Calculated properties

Formula, Space group, System, Method, Remark, Result, experimental value
Au2Ga2SSe3, C2, -, r2SCAN, -, mean electronic dielectric constant ε_∞ 7.905; orientationally averaged refractive index in the long-wavelength limit 2.812, -
ordered PbZr0.5Ti0.5O3, Pm, -, r2SCAN, -, mean electronic dielectric constant ε_∞ 4.743; orientationally averaged refractive index in the long-wavelength limit 2.178, "PbZr0.5Ti0.5O3 (alloy, P4mm): refractive index = 2.54 (film, ellipsometry at 633 nm); PbZr0.5Ti0.5O3 (perovskite, P4mm): electronic permittivity = 5.64 (film, spectroscopic ellipsometry)"
ordered LiAlS1.5Se0.5, C2, -, PBEsol, -, mean electronic dielectric constant ε_∞ 4.593; orientationally averaged refractive index in the long-wavelength limit 2.143, -
CdPbAg2Cl6, R3, -, r2SCAN, -, mean electronic dielectric constant ε_∞ 3.908; orientationally averaged refractive index in the long-wavelength limit 1.977; Δn (n_e − n_o) -0.021, -
AlAgCl3Br, P1, -, r²SCAN+D3(BJ)-ATM, -, mean electronic dielectric constant ε_∞ 2.739; orientationally averaged refractive index in the long-wavelength limit 1.655, -
Rh2O3(II)-type Al2O3, -, -, PBEsol, -, mean electronic dielectric constant ε_∞ 3.439; orientationally averaged refractive index in the long-wavelength limit 1.854, "Al2O3 (R-3c): electronic permittivity = 3.1 (single crystal, 300 K); Al2O3 (sapphire, R-3c): refractive index = 1.761 (single crystal, at 775 nm)"
NaLaSeS, C2/m, -, PBEsol, -, mean electronic dielectric constant ε_∞ 5.750; orientationally averaged refractive index in the long-wavelength limit 2.398, -
GaCuMg2Se4, I-42m, uniaxially strained by +2.4% along [110], PBEsol, doubtful, mean electronic dielectric constant ε_∞ 7.387; orientationally averaged refractive index in the long-wavelength limit 2.718, -
MgO2, Pa-3, -, PBEsol, -, mean electronic dielectric constant ε_∞ 3.051; orientationally averaged refractive index in the long-wavelength limit 1.747; Δn (n_e − n_o) 0.000, -
AlSc2LuO6, R3, -, PBEsol, -, mean electronic dielectric constant ε_∞ 4.430; orientationally averaged refractive index in the long-wavelength limit 2.105; Δn (n_e − n_o) -0.073, -
HgLiFrTe2, I-4m2, -, r²SCAN+D3(BJ), doubtful, mean electronic dielectric constant ε_∞ 6.697; orientationally averaged refractive index in the long-wavelength limit 2.588, -
Zn3CaSeTe3, R3m, "(0001) biaxial strain, ε_∥ = +1.6%, ε_⊥ = 0", PBEsol, doubtful, mean electronic dielectric constant ε_∞ 7.573; orientationally averaged refractive index in the long-wavelength limit 2.752, -